First-principles data

InNi2Ta (Fm-3m) / r2SCAN+rVV10 / volume per atom 14.2 Å³/atom
CsRbCaCl4 (I4mm) / PBEsol / C13 9.60 GPa / C33 38.56 GPa / C44 3.07 GPa / Poisson's ratio (Voigt–Reuss–Hill average) 0.334 / longitudinal sound speed in the polycrystalline material 3.237 km/s / transverse wave speed cT in a polycrystalline solid 1.616 km/s
AlHgPSe (R3m) / BEEF-vdW / CBM effective mass 0.06 m_0
CuIr2Nb (I4/mmm) / PET-OMat-S (machine-learned potential) / C44 123.1 GPa / Poisson's ratio (Voigt–Reuss–Hill average) 0.323 / longitudinal sound speed in the polycrystalline material 4.984 km/s / transverse wave speed cT in a polycrystalline solid 2.547 km/s / Debye temperature from elastic constants 346.2 K
Ga2In2SSe3 (Pm), (001) in-plane biaxial strain of -1% / PET-OMat-S+D3(BJ) (machine-learned potential) / lowest zone-centre optic mode frequency (negative when imaginary) 46.67 cm⁻¹
ZnGaInO4 (R3m) / optB88-vdW / calculated direct band gap 1.317 eV [experiment: ZnGaInO4 (R-3m): band gap 3.5 eV (single crystal)]
TiNbZn2 (P4/mmm) / r2SCAN / lowest zone-centre optic mode frequency (negative when imaginary) 153.0 cm⁻¹
Ga2PAs (C2/m) / HSE06 / calculated direct band gap 1.349 eV [experiment: GaP0.5As0.5 (alloy, F-43m): smallest direct gap 2.04 eV (polycrystal, 1e+17 carriers per cm³, 300 K, electroreflectance)]
Ga5As3Se3 (Pmm2) / PET-OMAD-S (machine-learned potential) / lowest zone-centre optic mode frequency (negative when imaginary) 43.42 cm⁻¹ / average lattice thermal conductivity at 300 K 5.474 W/m·K / mean κ_lat of the monoisotopic crystal at T = 300 K 5.595 W/m·K
In2CdSiN4 (I-42m) / PBEsol (remark: doubtful) / static dielectric constant ε0 12.7
CsIn5Bi2 (P3m1), on the lattice of CsNa5Bi2 / optB88-vdW / DOS within ~0.2 eV of EF 0.620 states/eV per atom
Zn4S3Te (I-42m) / LDA / CBM effective mass 0.13 m_0
Mg2Ge (P4/nmm) / r2SCAN / transverse wave speed cT in a polycrystalline solid 3.177 km/s / Debye temperature from elastic constants 385.4 K [experiment: Mg2Ge (phase not stated): Debye temperature 492 K (single crystal, from elastic constants, calculated from measured elastic constants, sound velocity)]
AuKC2 (P42/mmc), under biaxial strain of +2.4% in the (001) plane, other dimensions fixed / PBEsol (remark: without LO-TO splitting) / maximum zone-center phonon frequency (no LO-TO splitting) 1922 cm⁻¹ [experiment: unstrained AuKC2 (P4/mmm): highest zone-centre phonon 1997 cm⁻¹ (powder, Raman)]
NbSi4C2Ge3 (Imm2) / r2SCAN / density ρ 4.512 g cm⁻³ / ⟨dNN⟩ 2.054 Å / unit-cell edge length a 3.213 Å / lattice constant b 18.62 Å / length of lattice vector c 5.502 Å / ⟨dNN⟩ (Nb site, 2-fold coordination) 2.183 Å
Hf2MoPt (Fm-3m) / PBEsol / lowest zone-centre optic mode frequency (negative when imaginary) 135.5 cm⁻¹